1. MgSnP2 in P3m1: revPBE heat of formation -0.24 eV atom⁻¹
2. trigonal Li2CuCl3 in #164: PW91 volume 17.0 Å3/atom
3. Ag2TiMoO6 in P4/mmm: CHGNet 0.3.0 (machine-learned potential) (remark: without LO-TO splitting) top zone-centre optical mode 734 1/cm
4. NbS2, sheet: DFT-PBE N(E) within ~0.2 eV of EF 0.904 states/eV per atom, mean 2D Young's modulus 88.95 N/m
5. γ-cobalt orthosilicate: DFT-PBEsol heat of formation -1.54 eV atom⁻¹ [experimental value: Co2SiO4 (Pnma): formation enthalpy -353 kcal/mol (single crystal, 298 K)]
6. face-centered cubic titanium: PW91 C44 58.80 GPa, Poisson's ratio (Voigt–Reuss–Hill average) 0.356, vL (polycrystal) 5.796 km s⁻¹, aggregate shear-wave velocity VS 2.741 km s⁻¹, θD from elastic constants 354.7 K [experimental value: Ti (P63/mmc): longitudinal speed of sound 6.33 km/s (polycrystal, 293 K), transverse speed of sound 3.125 km/s (polycrystal, 295 K); Ti (alpha, hcp, P63/mmc): Poisson's ratio 0.33 (commercially pure); Ti (phase not stated): Debye temperature 420 K (calorimetric, from low-temperature heat capacity)]
7. hexagonal W6ZnSiSe6 in #174: WC N(E) within ~0.4 eV of EF 0.292 states/eV per atom
8. cubic MnPtAlSn in #216: PET-OMat-S (machine-learned potential) (remark: without LO-TO splitting) top zone-centre optical mode 210 1/cm
9. L10 NiCu in #123, under uniaxial strain of +1% in the [110] direction, other dimensions fixed: DFT (LDA) Fermi velocity averaged over the Fermi surface 2.909 10⁵ m/s, E_strain 0.704 meV atom⁻¹, uniaxial normal stress (compression negative) 2.693 GPa
10. CCTO (calcium copper titanate): DFT-PBEsol N(E) within ~0.4 eV of EF 0.167 states/eV per atom, spin polarization ratio near the Fermi energy 2.45 %, maximum site-projected spin moment 0.536 μB [experimental value: ordered moment 1 μB (perovskite-like, powder, for Cu, neutron diffraction)]
11. trigonal ordered Sn0.125Si0.875 in #156, +3.6% axial strain in the [0001] direction: GFN1-xTB (tight binding) N(E) within ~0.2 eV of EF 0.187 states/eV per atom, E_strain 12.78 meV atom⁻¹, uniaxial normal stress (compression negative) 4.545 GPa
12. hexagonal TaRu2N3 in #187: RPBE N(E) within ~0.2 eV of EF 0.983 states/eV per atom
13. beta-silicon nitride, +0.75% axial strain in the [0001] direction: DFT-PBE (remark: without LO-TO splitting) top zone-centre optical mode 1021 1/cm [experimental value: unstrained Si3N4 (beta, P63/m): highest zone-centre phonon 1045 cm⁻¹ (ceramic, 300 K, micro-Raman)]
14. CsCl-type ThBi, in the unit cell of ThSb: DFT-r2SCAN N(E) within ~0.2 eV of EF 0.946 states/eV per atom, Fermi velocity averaged over the Fermi surface 4.174 10⁵ m/s
15. TiIrO4 in Cmmm: MACE-MPA-0 (machine-learned potential) G_Hill 71.37 GPa, VRH Young's modulus 192.0 GPa, Poisson's ratio (Voigt–Reuss–Hill average) 0.345, vL (polycrystal) 6.309 km s⁻¹, aggregate shear-wave velocity VS 3.067 km s⁻¹, θD from elastic constants 460.1 K
16. orthorhombic AuAg2Sn in #25, +1.6% biaxial strain parallel to (010), zero out-of-plane strain: PET-OMAD-S (machine-learned potential) E_strain 5.347 meV atom⁻¹, mean in-plane stress (negative in compression) 2.690 GPa